First-principles data

Formula	Symmetry	Functional	Result	measured
AuCd₂H₂Ru	P4/mmm, #123	r2SCAN meta-GGA	average volume per atom 12.8 Å³ per atom	-
hexagonal GeMnNi	P6₃/mmc, #194	r2SCAN meta-GGA	shear modulus 67 GPa; Young's modulus (Y) 173 GPa	-
O₃Ti₂	C2/m, #12	r2SCAN+U	average volume per atom 11.2 Å³ per atom	O3Ti2 (R-3c): volume = 10.44 Å³/atom (diffraction)
ClOF3	P21/c	r2SCAN+rVV10	average volume per atom 13.8 Å³ per atom	-
RbMnCl4	R-3	HSE06 hybrid DFT	calculated electronic band gap 2.52 eV	-
CoFe3O6	C2	r2SCAN+U	formation energy -1.49 eV per atom	-
NaCu3Mn4O12	Im-3	r2SCAN meta-GGA	formation energy -1.59 eV per atom	-
F₂OSrZn	Cmcm, #63	r2SCAN+rVV10	magnetization M 0.00 Bohr magnetons per atom	-
O₄V₃	Imma, #74	r2SCAN+U	density 4.75 g/cm³; formation energy with respect to competing phases 24 meV per atom; total DOS at the Fermi energy 0.34 per eV per atom	-
Tm2O2Te	P-3m1	r2SCAN meta-GGA	formation energy -3.21 eV per atom	-
AuSnY	P6₃mc, #186	the RPA on formation and cohesion (on PBEsol's orbitals)	RPA atomization energy per atom 4.36 eV per atom	-
HfSiW	Pnma, #62	r2SCAN meta-GGA	average volume per atom 16.4 Å³ per atom	-
C₂MgMnO₆	R32, #155	r2SCAN+U	density 3.38 g/cm³; formation energy with respect to competing phases 1 meV per atom	-
Bi4Th3O8S4	I4/mmm	r2SCAN+rVV10	splitting between the top two valence bands at the VBM 0.12 eV; closest approach in energy of the top valence band to the next lower band around the VBM 0.00 eV	-
Al₃Hf₂Li	R3̄m, #166	r2SCAN meta-GGA	average volume per atom 17.1 Å³ per atom	-
CoF3	C2/c	r2SCANh	formation energy -2.32 eV per atom	CoF3 (R-3c): formation enthalpy = -790 kJ/mol (298 K)